Simulation summary

RPBE run on rhombohedral CrBr3 (remark: it relaxed far from the starting structure; without LO-TO splitting) finished: highest zone-center phonon frequency = 279 cm-1; vs experiment: highest zone-centre phonon 278 cm⁻¹ (rhombohedral BiI3 type, single crystal, Raman spectroscopy)
mTASK run on Na2In2SiS6 (Cc, no. 9), geometry: r2SCAN finished: calculated least direct gap = 4.38 eV; vs experiment: band gap 3.27 eV (monoclinic)